Computed values

Q: What does r2SCAN+rVV10 shifted to the HSE06 gap give for monoclinic (NH4)3Zr2(SO4)F9·2H2O (C2/m)?
A: The onset of direct absorption at 1 per μm is 7.62 eV, the calculated onset above band gap is 1.30 eV, the onset of direct absorption at 10 per μm is 8.89 eV, the direct absorption at 589 nm is 0.00 per μm and the efficiency of an ideal solar cell 0.5 μm thick by direct absorption is 0.0 %.

Q: What does r2SCAN give for monoclinic Ag2Zn4Ga5 (C2/m)?
A: The mean Bader basin volume (Ag) is 18.5 Å³, the mean Bader basin volume (Zn) is 15.6 Å³ and the mean Bader basin volume (Ga) is 17.4 Å³.

Task: estimate the r2SCAN+U result for monoclinic MnSnSbO6 (C2/c).
Answer: electrons per atom (filled shells, Mn 3d) 4.8, band centre from the valence band top (filled shells, Mn 3d) -3.62 eV, electrons per atom (filled shells, Sn 5s) 0.6, band centre from the valence band top (filled shells, Sn 5s) -6.80 eV, electrons per atom (filled shells, Sn 5p) 0.9 and band centre from the valence band top (filled shells, Sn 5p) -4.31 eV

Q: What does r2SCAN give for Ta6ReTc (I4/mmm)?
A: The resistivity times mean free path along worst axis is 12.5 ×10⁻¹⁶ Ω m².

Task: estimate the r2SCAN result for Ba2CaZn (P4/mmm).
Answer: site moments (Zn) 0.04 μB

Task: estimate the r2SCAN result for monoclinic Ba12Pt2Au5 (C2/m).
Answer: volume 44.5 Å³/atom

Q: What does r2SCAN+U+rVV10 give for tetragonal K2WOCl5 (I4mm)?
A: The formation energy is -1.77 eV/atom.

Q: What does r2SCAN+U give for orthorhombic Ba2Co(SeO3)2Cl2 (Pnnm)?
A: The electrons per atom (filled shells, Cl 3p) is 5.7, the band centre from the valence band top (filled shells, Cl 3p) is -1.54 eV, the electrons per atom (filled shells, O 2p) is 5.0 and the band centre from the valence band top (filled shells, O 2p) is -2.81 eV.

Q: What does r2SCAN give for Mg2Ga4Ge (I4/mmm)?
A: The bulk modulus is 62 GPa.

Measurements on BaMgF4 (Cmc21) find an optical gap of 9.5 eV (absorption onset from transmission and excitation spectra).
Task: estimate the HSE06 result for orthorhombic barium magnesium fluoride (BaMgF4) (Cmc2_1).
Answer: calculated least direct gap 9.33 eV and calculated band gap with spin-orbit coupling 9.31 eV

Q: What does r2SCAN give for monoclinic EuHfSi2O7 (C2)?
A: The mean Bader charge (Eu) is 1.66 e, the mean Bader charge (Hf) is 2.77 e, the mean Bader charge (Si) is 3.32 e and the mean Bader charge (O) is -1.58 e.

Q: What does r2SCAN give for tetragonal MgPt6Bi (P4/mmm)?
A: The states at Fermi level with spin-orbit coupling is 0.46 per eV per atom.